Simulation summary

Task: estimate the hybrid DFT (HSE06) result for BaSrSi₃O₈ (space group P2₁/c, No. 14).
Answer: computed E_gap 6.22 eV

Task: estimate the hybrid DFT (HSE06) result for LaZnAsO (space group R-3m).
Answer: computed E_gap 1.66 eV
In the lab, LaZnAsO (phase not stated) shows a band gap of 1.5 eV (approximate).

Q: What does r²SCAN+rVV10 give for Be2TeSe (space group Cmmm)?
A: The computed E_gap is 2.65 eV.

Q: What does hybrid DFT (HSE06) give for BaSrTa₂O₇ (space group Immm, No. 71)?
A: The computed E_gap is 3.75 eV.

Task: estimate the HSEsol result for NaMg₁₅Zn₁₆HTe₃₁ (space group Cm, No. 8).
Answer: computed E_gap 2.25 eV

Task: estimate the G0W0 with spin-orbit coupling result for AlGe₂As (space group Pmm2, No. 25).
Answer: computed E_gap 1.03 eV

Q: What does hybrid DFT (HSE06) give for SbAs₃O₆ (space group P2₁2₁2₁, No. 19)?
A: The computed E_gap is 3.59 eV.

Task: estimate the hybrid DFT (HSE06) result for KAuTe (space group P63/mmc).
Answer: computed E_gap 0.00 eV

Q: What does hybrid DFT (HSE06) give for HfSnN2 (space group R3m)?
A: The computed E_gap is 1.51 eV.

Task: estimate the hybrid DFT (HSE06) result for Sr₆CaAl₄O₁₂Te (space group P4/mmm, No. 123).
Answer: computed E_gap 1.50 eV

Q: What does hybrid DFT (HSE06) give for TlBa6Ru4NbO18 (space group P-3m1)?
A: The computed E_gap is 0.71 eV.

Q: What does hybrid DFT (HSE06) give for NaCr4Ru(CO)20(C2HNF2)3(CN)F2 (space group P1)?
A: The computed E_gap is 2.31 eV.

Task: estimate the r²SCAN+rVV10 result for Ga3AlO6 (space group Pna21).
Answer: computed E_gap 3.67 eV
Experiment gives Al0.5Ga1.5O3 (alloy, monoclinic beta, C2/m) a band gap of 5.15 eV (film, XPS energy loss onset).

Task: estimate the hybrid DFT (HSE06) result for SrB₂O₄ (strontium metaborate) (space group Pbcn, No. 60).
Answer: computed E_gap 6.84 eV

Task: estimate the hybrid DFT (HSE06) result for La₂S₃ (lanthanum sulfide) (space group Ia3̄, No. 206).
Answer: computed E_gap 3.35 eV
In the lab, La2S3 (phase not stated) shows a band gap of 2.7 eV.

Q: What does DD-RSH-CAM with spin-orbit coupling give for CaCdGe₂N₄ (space group I4̄, No. 82)?
A: The computed E_gap is 2.94 eV.